First-principles data

Formula & Symmetry & experimental value & Functional & Remark & Result \\
\hline
MgIrBe & Pnma & - & DFT-PBE & - & computed band gap Eg 0.00 eV \\
La5IrPb3 & P6_3/mcm & - & DFT-r2SCAN & - & E_form -0.83 eV/atom \\
chromium nitride & P6_3/mmc & CrN (Fm-3m): volume 8.92 Å³/atom (diffraction) & DFT-PBE & - & volume 8.2 Å³ per atom \\
NaYb(CO3)2 & R-3 & - & DFT-r2SCAN & - & computed band gap Eg 0.71 eV \\
Cs2CoCrS4 & C2 & - & r²SCAN+rVV10 & - & theoretical density 3.70 g cm⁻³; energy above the lowest-energy combination of other phases -1 meV atom⁻¹; energy of cohesion 3.89 eV/atom \\
Hf3Co2In4 & P-6 & - & DFT-r2SCAN & - & E_form -0.22 eV/atom \\
CaTiN2 & P2_1/c & CaTiN2 (Pmmn): volume 13.41 Å³/atom (293 K, diffraction) & DFT-PBE & - & volume 14.8 Å³ per atom \\
LiMgP & P4/nmm & LiMgP (F-43m): band gap 2.43 eV (optical) & r²SCANh & - & computed band gap Eg 2.45 eV \\
CdTcBr6 & P312 & - & r²SCAN+rVV10 & - & net magnetization 0.00 μ_B/atom \\
Sb2SeS2 & P2_1 & - & r²SCAN+rVV10 & - & volume 27.4 Å³ per atom \\
Ni7O8 & P4/mmm & - & r²SCAN+U & - & theoretical density 6.31 g cm⁻³; energy above the lowest-energy combination of other phases 45 meV atom⁻¹; Fermi-level density of states 0.27 per eV per atom \\
LiAuI4 & P2_1/c & - & optB86b-vdW & - & E_form -0.44 eV/atom \\
BaSmFe2O5 & P4/mmm & - & DFT-HSE06 & - & E_form -2.48 eV/atom \\
Cr2TiO6 & P4_2/mnm & - & r²SCAN+U & - & E_form -2.43 eV/atom \\
Eu4BrCl6F & Pmn2_1 & - & r²SCAN+U, with Eu²⁺ and U = 5 eV & - & lowest empty 4f level in r2SCAN+U 11.8 eV; uppermost filled 4f level position calculated with r2SCAN + Hubbard U 1.4 eV \\
cesium metatitanate & Cmcm & - & DFT-r2SCAN & - & E_form -2.60 eV/atom \\
sulvanite-type copper tantalum selenide & P-43m & band gap 2.36 eV (powder, optical measurement) & DFT-HSE06 & - & computed band gap Eg 2.53 eV \\
BiMn3Te2 & R-3m & - & DFT-r2SCAN & - & theoretical density 7.13 g cm⁻³; energy of cohesion 3.09 eV/atom; Fermi-level density of states 0.20 per eV per atom \\
Cs2NaGaP2 & Ibam & - & HSEsol & - & net magnetization 0.00 μ_B/atom \\
YCrO4 & I41/a & - & DFT-HSE06 & - & decrease in HSE06 Eg on switching to the FM configuration 0.27 eV; HSE06 band gap Eg for ferromagnetic ordering 1.91 eV \\
Gd2Ge2WSiO12 & C2 & - & r²SCAN+U & the magnetic order is undecided & magnetization 0.78 T; energy of the lowest non-ferromagnetic order relative to the ferromagnetic state 0.0 meV per magnetic atom \\
SrCa5Sn3 & Imm2 & - & DFT-r2SCAN & - & E_form -0.74 eV/atom \\
Lu6O7S2 & P-3m1 & - & DFT-r2SCAN & - & net magnetization 0.00 μ_B/atom \\
TiW3 & Fm-3m & - & DFT-PBE & - & E_form -0.06 eV/atom \\